SevenNet-l3i5 (machine-learned potential) gives Pt7NiGe4Si4 in Pm (remark: without LO-TO splitting) a maximum zone-center phonon frequency (no LO-TO splitting) of 388 1/cm.
PET-OMat-S (machine-learned potential) predicts that PtPdGeSi in Pmn2_1 (remark: without LO-TO splitting) has a maximum zone-center phonon frequency (no LO-TO splitting) of 354 1/cm.
GGA-PBE gives hcp Fe in P6_3/mmc (+3% uniaxial strain along [11-20]) (remark: doubtful; without LO-TO splitting) a maximum zone-center phonon frequency (no LO-TO splitting) of 323 1/cm.
PET-OMAD-S (machine-learned potential) gives Ta2CN in P4/mmm (remark: without LO-TO splitting) a maximum zone-center phonon frequency (no LO-TO splitting) of 604 1/cm.
GGA-PBE gives InTaO4 in P-4m2 (remark: without LO-TO splitting) a maximum zone-center phonon frequency (no LO-TO splitting) of 658 1/cm. Measurements on InTaO4 (P2/c) find a highest zone-centre phonon of 829 cm⁻¹ (powder, Raman scattering).
rVV10 predicts that BAs in P6_3/mmc (remark: without LO-TO splitting) has a maximum zone-center phonon frequency (no LO-TO splitting) of 808 1/cm. Experimentally, BAs (zinc blende, F-43m) has a highest zone-centre phonon of 698 cm⁻¹ (single crystal, 294 K, Raman spectroscopy).
rigid-ion Morse (force field) predicts that MgZnO2 in R-3m (-0.5% biaxial strain in the (0001) plane) (remark: without LO-TO splitting) has a maximum zone-center phonon frequency (no LO-TO splitting) of 711 1/cm.
r²SCAN gives dhcp Al in P6_3/mmc (remark: without LO-TO splitting) a maximum zone-center phonon frequency (no LO-TO splitting) of 337 1/cm.